HfTiN2 [P4/mmm], +0.5% biaxial strain in the (100) plane / PET-OMat-S (machine-learned potential) / volume 10.8 Å³ per atom
C11b NbSi2 / r²SCAN / volume 14.6 Å³ per atom [lab value: NbSi2 (P6222): volume = 14.60 Å³/atom (diffraction)]
Ce2HfO6 [Immm, no. 71], under uniaxial strain of +3% in the [100] direction / PET-OMat-S (machine-learned potential) / volume 12.8 Å³ per atom
TaNbN2 [P-6, no. 174] / GGA-PBEsol / volume 11.2 Å³ per atom
Zn2SSe [Cm], -1% biaxial strain in the (100) plane / GGA-PBEsol / volume 20.4 Å³ per atom
Sr2TiNbO6 [P4/mmm, no. 123] / PET-MAD-S 1.6 (machine-learned potential) / volume 12.6 Å³ per atom
SiGe5N8 [Pm, no. 6], biaxial ε_∥ = +0.75%, (001) plane / GGA-PBEsol / volume 12.1 Å³ per atom
Pd2GeSi [Pmn21, no. 31], under uniaxial strain of +0.75% in the [001] direction / SevenNet-0 (machine-learned potential) / volume 15.7 Å³ per atom
HfTiBr5Cl3 [P1], -1.5% biaxial strain in the (001) plane / PBE+D3(BJ) / volume 28.6 Å³ per atom
high cristobalite (SiO2) / GGA-PBE (remark: doubtful) / volume 17.3 Å³ per atom [lab value: volume = 15.04 Å³/atom (diffraction)]
AlCu2InO4 [P-3m1, no. 164], biaxial ε_∥ = -0.8%, (0001) plane / MACE-MPA-0+D3(BJ) (machine-learned potential) / volume 11.8 Å³ per atom
ScGaO3 [P63/mmc, no. 194] / PET-OMat-S (machine-learned potential) / volume 11.4 Å³ per atom